Calculated properties

When ilmenite-type LiTaO3 (R-3, No. 148) is calculated with r2SCAN (remark: doubtful: it includes the strain energy of another functional's geometry), the energy of formation is -2.93 eV/atom. In the lab, LiTaO3 (rhombohedral, R3c) shows a formation enthalpy of -1416 kJ/mol, or -2.935 eV/atom (powder, 298 K, oxide melt solution calorimetry with thermochemical cycle).

When ordered PbS0.5Se0.5 (Cm, No. 8) is calculated with r2SCAN, the energy of formation is -0.62 eV/atom.

We ran PET-OMAD-S (machine-learned potential) on Mg3La (Fm-3m) and found that its energy of formation is -0.08 eV/atom. Measurements on it find a formation enthalpy of -53.6 kJ/mol.

We ran PBE on In2AlP2Sb (Imm2, No. 44) (remark: doubtful: it includes the strain energy of another functional's geometry) and found that its energy of formation is -0.21 eV/atom.

We ran PBEsol on TaNbWCo9 (R3m) and found that its energy of formation is -0.22 eV/atom.

When In3Sb3SeTe2S6 (Cm) is calculated with MS2 (remark: doubtful: it includes the strain energy of another functional's geometry), the energy of formation is -0.33 eV/atom.

We ran PET-OMAD-S (machine-learned potential) on Mg3NP (Pnma, No. 62) and found that its energy of formation is -0.80 eV/atom.

We ran optB86b-vdW on ordered W0.5Mo0.5SSe (Pm, No. 6) (remark: doubtful: it includes the strain energy of another functional's geometry) and found that its energy of formation is -0.82 eV/atom.

We ran rVV10 on TiVP2Te6 (C2, No. 5) and found that its energy of formation is -0.15 eV/atom.

We ran PBEsol on ordered HgSe0.25Te0.25S0.5 (Pmm2, No. 25) and found that its energy of formation is -0.15 eV/atom.

We ran LDA on Cs2TiBrI5 (I4mm, No. 107) and found that its energy of formation is -1.56 eV/atom.

When Sc4AlInN6 (C2/m, No. 12) is calculated with LDA (remark: doubtful: it includes the strain energy of another functional's geometry), the energy of formation is -1.80 eV/atom.

We ran LDA on AlIn3O6 (R3) and found that its energy of formation is -2.28 eV/atom.

When Sn2Sc2Te5 (Cm, No. 8) is calculated with PET-MAD-S 1.6 (machine-learned potential), the energy of formation is -0.87 eV/atom.

When zinc blende Si0.5Ge0.5 (F-43m, No. 216) is calculated with optB88-vdW (remark: doubtful: it includes the strain energy of another functional's geometry), the energy of formation is 0.05 eV/atom.

When ordered Al0.625In0.375P0.375As0.25Sb0.375 (Pm, No. 6) is calculated with PET-OMAD-S (machine-learned potential), the energy of formation is -0.23 eV/atom.

When RbKS3 (Cmc21) is calculated with PBEsol, the energy of formation is -0.84 eV/atom.

When beta-Si3N4 is calculated with PBE (remark: doubtful), the energy of formation is -1.01 eV/atom. As measured, it has a formation enthalpy of -828 kJ/mol (powder, 298.15 K, fluorine combustion calorimetry).

We ran r2SCAN on SnS2 (Pbcn, No. 60) (remark: doubtful: it includes the strain energy of another functional's geometry) and found that its energy of formation is -0.34 eV/atom. Experiment gives SnS2 (P-3m1) a formation enthalpy of -153.6 kJ/mol (298 K).

We ran PET-OMAD-S+D3(BJ) (machine-learned potential) on ordered BeBr0.5Cl1.5 (Cm, No. 8) and found that its energy of formation is -1.43 eV/atom.

When ordered PdSe1.25S0.75 (R3, No. 146) is calculated with PBEsol (remark: doubtful: it includes the strain energy of another functional's geometry), the energy of formation is -0.27 eV/atom.

We ran PBE on BaSrZrTiO6 (Pmmm) and found that its energy of formation is -3.21 eV/atom.

We ran PBEsol on Al6Sb5As (P31m) and found that its energy of formation is -0.15 eV/atom.

When ScNi6C2Te2 (Pm) is calculated with r2SCAN (remark: doubtful: it includes the strain energy of another functional's geometry), the energy of formation is -0.05 eV/atom.

When ordered Si1.5Ge1.5N4 (C2, No. 5) is calculated with PBE (remark: doubtful), the energy of formation is -0.49 eV/atom.

We ran RPBE+D3 on Zn3SeTe2 (P3m1, No. 156) (remark: doubtful: it includes the strain energy of another functional's geometry) and found that its energy of formation is -0.47 eV/atom.

When Hf4ZrTiN6 (C2/m) is calculated with PBEsol, the energy of formation is -1.95 eV/atom.

We ran PET-MAD-S 1.6 (machine-learned potential) on an ultrathin sheet of Bi2Sb4Se9 and found that its energy of formation is -0.31 eV/atom.

We ran rev-vdW-DF2 on ZnTi4As4Se (I4/mmm, No. 139) (remark: doubtful: it includes the strain energy of another functional's geometry) and found that its energy of formation is -0.49 eV/atom.

We ran PBEsol on ordered Ba2RuTa0.5Nb0.5O6 (I4/mmm, No. 139) and found that its energy of formation is -2.56 eV/atom.

We ran r2SCAN+D3(BJ) on ordered Ta0.5Nb0.5WSe0.5S3.5 (Pm, No. 6) and found that its energy of formation is -1.07 eV/atom.

When HP3-SiS2 is calculated with r2SCAN (remark: doubtful: it includes the strain energy of another functional's geometry), the energy of formation is -0.75 eV/atom. Experiment gives SiS2 (Ibam) a formation enthalpy of -250.6 kJ/mol (298 K).